First-principles data

Task: estimate the r2SCAN result for the (001) facet of Cu₂Sr₃O₄Cl₂ (I4/mmm).
Answer: surface energy 0.12 J/m2

Q: What does r²SCAN+rVV10 give for GaCd₂CuTe₄ (I-42m)?
A: The formation energy is -0.40 eV/atom.

Q: What does r²SCAN+rVV10 give for CdMg₄Se₅ (R3m)?
A: The bulk modulus is 51 GPa.

Q: What does r2SCAN give for GeO₂ (I-42d)?
A: The electronic permittivity by r2SCAN is 2.62.
In the lab, GeO2 (P42/mnm) shows an electronic permittivity of 4.4 (along c).

Q: What does r2SCAN give for γ-Ni₃Mo?
A: The resistivity at 300 K of a square wire 8 nm wide in r2SCAN, with any correction for spin-orbit coupling is 13.4 μΩ cm, the Drude lifetime of the electrons at 300 K in r2SCAN, with any correction for spin-orbit coupling is 14.7 fs, the phonon-limited resistivity at 77 K by Ziman's formula in r2SCAN, with any correction for spin-orbit coupling is 2.45 μΩ cm, the plasma energy in r2SCAN, with any correction for spin-orbit coupling is 3.93 eV, the rise of the phonon-limited resistivity with temperature at 300 K in r2SCAN, with any correction for spin-orbit coupling is 0.380 % per K and the ratio of the highest to the lowest resistivity by direction in r2SCAN, with any correction for spin-orbit coupling is 6.20.

Q: What does AMSET without the carriers' screening of phonons (r²SCAN's bands fitted to HSE06's, with spin-orbit coupling) give for Ga₄GeSb₂Se (I-42m)?
A: The mobility of holes at 600 K by AMSET is 131 cm²/(V s), the peak power factor with holes at 600 K by AMSET is 34.4 μW/(cm K²), the Seebeck coefficient with 10¹⁹ holes per cm³ at 600 K by AMSET is 338 μV/K, the peak figure of merit with holes at 600 K for an assumed lattice is 1.04, the mobility of holes at 600 K by AMSET along the second-best axis is 129 cm²/(V s) and the rate at which polar phonons scatter holes in the pure crystal at 600 K is 27.1 per ps.

Task: estimate the r2SCAN result for Pt4Cu5Al (P-1).
Answer: bulk modulus 203 GPa

Q: What does r2SCAN give for 3R-InAgO₂?
A: The formation energy is -1.24 eV/atom.

Task: estimate the r2SCAN result for the (211) surface of ZrGe (Pnma).
Answer: work function 3.78 eV

Task: estimate the HSE06 result for GaAcO₃ (Pm-3m).
Answer: theoretical least direct gap 5.13 eV, theoretical band gap with spin-orbit coupling 4.97 eV, density 9.40 g/cm³ and energy above competing phases -5 meV/atom

Q: What does r²SCAN+rVV10 give for ZnMg₂P₂ (P3m1)?
A: The density is 3.22 g/cm³, the energy above competing phases is 12 meV/atom and the cohesive energy is 3.12 eV/atom.

Q: What does HSE06 give for Dy₁₂Ge₅S₂₈ (P1) (remark: 4f levels left out)?
A: The theoretical band gap with spin-orbit coupling is 1.99 eV.

Task: estimate the B3LYP result for Cd₄TeSe₃ (Pmm2).
Answer: volume 31.9 Å³/atom

Task: estimate the r²SCAN, of the electrons alone, at long wavelengths result for In₂Ba₃O₆ (I4/mmm).
Answer: birefringence 0.065 and refractive index 2.059

Task: estimate the G₀W₀@r²SCAN result for Bi₂Sn₅In₂ (C2/m).
Answer: lifetime of electrons at 2 eV by G0W0 11.8 fs, inelastic mean free path of electrons at 2 eV by G0W0 10.3 nm, inelastic mean free path of electrons at 5 eV by G0W0 1.5 nm, lifetime of holes at 2 eV by G0W0 8.4 fs and inelastic mean free path of holes at 2 eV by G0W0 7.4 nm

Q: What does r2SCAN give for Ga₃ZnY₄ (Imm2)?
A: The largest atomic moment is 0.11 μB, the magnetisation is 0.05 T, the size of the spin polarisation at Fermi level is 34 % and the lead of parallel spins over the best other order is 13 meV per magnetic atom.

Task: estimate the r2SCAN result for the (10-17) facet of ErLiS₂ (R-3m).
Answer: surface energy 0.53 J/m2

Q: What does HSE06 give for Te₂Se (P6₃mc)?
A: The theoretical least direct gap is 0.85 eV and the theoretical band gap with spin-orbit coupling is 0.41 eV.

Q: What does r2SCAN give for Hf₃SiC (Cmcm)?
A: The spin polarisation of the current, negative for the minority spin is 0.00 %, the lowest plasma frequency of any direction is 3.21 eV, the highest plasma frequency of any direction is 5.28 eV, the resistivity times mean free path is 14.7 10⁻¹⁶ Ω m², the resistivity times mean free path, along the best axis is 8.8 10⁻¹⁶ Ω m² and the resistivity times mean free path, along the worst axis is 23.1 10⁻¹⁶ Ω m².

Q: What does r²SCAN+U give for Nb₂Ti₃Ni₃Li₄O₁₆ (P1)?
A: The shear modulus is 61 GPa and the Young's modulus is 155 GPa.

Q: What does Boltzmann equation in r²SCAN+rVV10 give for Zn₂CdMg₂Se₅ (Imm2)?
A: The share of the lattice thermal conductivity that is tunnelling between modes at 300 K by the Boltzmann equation in r2SCAN is 2.17 %, the ratio of the best direction's lattice thermal conductivity to the worst's at 300 K by the Boltzmann equation in r2SCAN is 1.63, the lattice thermal conductivity in its worst direction at 300 K by the Boltzmann equation in r2SCAN is 4.89 W/(m K), the mean width of the phonons, as a share of their frequency, at 300 K by the Boltzmann equation in r2SCAN is 1.15 % and the mean lattice thermal conductivity at 300 K by the Boltzmann equation in r2SCAN is 6.47 W/(m K).

Q: What does r²SCAN+rVV10 give for chalcopyrite MgSiP2 (I-42d)?
A: The density is 2.30 g/cm³, the energy above competing phases is -77 meV/atom and the cohesive energy is 3.96 eV/atom.
Measurements on MgSiP2 (I-42d) find a density of 2.296 g/cm³ (chalcopyrite, X-ray).

Task: estimate the r²SCAN+rVV10 result for SnTe₃ (P2₁/m).
Answer: volume 33.5 Å³/atom

Q: What does r2SCAN give for orthorhombic perovskite CrScO₃?
A: The bulk modulus is 219 GPa.